DFT results

ordered MgMnSn0.5Si0.25Ge0.25 (#44) by SCAN → net magnetic moment 1.21 μB per atom
MnCu2SiS4 (#31) by TASK → net magnetic moment 0.62 μB per atom
MnO (manganese(II) oxide) (#160) by TM → net magnetic moment 0.00 μB per atom
NaMnCl3 (R-3) by SCAN → net magnetic moment 1.00 μB per atom
magnesium beryllium copper fluoride MgBeCu2F8 (#2) by HSE06 → net magnetic moment 0.17 μB per atom
CrFe4Pt (F-43m) by rVV10 (remark: doubtful) → net magnetic moment 1.00 μB per atom
NdTeSe2O (P4/nmm) by PBEsol+SOC → net magnetic moment 0.58 μB per atom
sodium cerium sulfide NaCeS2 (#166) by HSE06 → net magnetic moment 0.25 μB per atom
TaCo2Al (Fm-3m) by WC → net magnetic moment 0.49 μB per atom [observed: saturation moment per atom 0.375 μB]
hcp cobalt, applied [1-100]–[0001] shear of +1.5% by LDA → net magnetic moment 1.61 μB per atom [observed: unstrained Co (P63/mmc): saturation moment per atom 1.715 μB (extrapolated to 0 K)]
Tl2MnSnTe4 (I-42m) by r2SCAN → net magnetic moment 0.00 μB per atom
YTiF6 (Fm-3m) by r2SCAN+SOC → net magnetic moment 0.12 μB per atom
TiAgSn (F-43m) by PBEsol (remark: not the ground state) → net magnetic moment 0.19 μB per atom
FrFeF6 (R-3), on the lattice of FrOsF6 by HISS → net magnetic moment 0.38 μB per atom
NiPt5Co2 (I4/mmm) by PBEsol → net magnetic moment 0.79 μB per atom
barium manganese lead germanide Ba2Mn4PbGe3 (#38) by PBEsol → net magnetic moment 0.81 μB per atom
Cr2NiPtN (P4/mmm) by HISS → net magnetic moment 1.70 μB per atom
La-Mn-Fe-Pb compound LaMnFePb2 (#119) by r2SCAN (remark: not the ground state) → net magnetic moment 1.37 μB per atom
iron rhodium cobalt silicide FeRhCoSi (#216), uniaxial strain ε = -2% along [001] by SCAN+rVV10 → net magnetic moment 1.38 μB per atom
cerium scandium silicide CeScSi (#139), -1% equibiaxial strain in (001) by HSE06 → net magnetic moment 0.64 μB per atom
Rh-Cu compound Rh2Cu3 (#166) by HSE06 → net magnetic moment 0.45 μB per atom
Ni2PdO4 (Cmmm) by r2SCAN+rVV10 → net magnetic moment 0.00 μB per atom
hafnium vanadium iodide HfVI6 (#12), +1.5% equibiaxial strain in (0001) by LDA → net magnetic moment 0.00 μB per atom
Co-Pd-Ni compound CoPdNi4 (#10) by LDA → net magnetic moment 0.75 μB per atom
MgCrH6 (R-3) by LDA → net magnetic moment 0.25 μB per atom
Re3S3Se2Te (P3m1) by HSE06+D3(BJ) → net magnetic moment 0.32 μB per atom
Ti-Ag compound Ti3Ag4 (#139) by HSE06 → net magnetic moment 0.11 μB per atom
Mn3ZnS2Te2 (#160), using the Cd3ZnS2Te2 cell parameters by r2SCAN → net magnetic moment 1.88 μB per atom
Mg-Nb-V-Pb compound Mg6NbV2Pb3 (#12), using the Mg6Ti2NbPb3 cell parameters by vdW-DF-C09 → net magnetic moment 0.39 μB per atom
Co-Ni compound Co3Ni5 (#10) by mBEEF → net magnetic moment 1.13 μB per atom
Fe3ZnC (Pm-3m) by HSE06 → net magnetic moment 1.70 μB per atom
MnCo2Sn (Fm-3m), +3% uniaxial strain along [110], other dimensions held by r2SCAN → net magnetic moment 1.32 μB per atom [observed: unstrained MnCo2Sn (Fm-3m): saturation moment per atom 1.27 μB (saturation magnetisation)]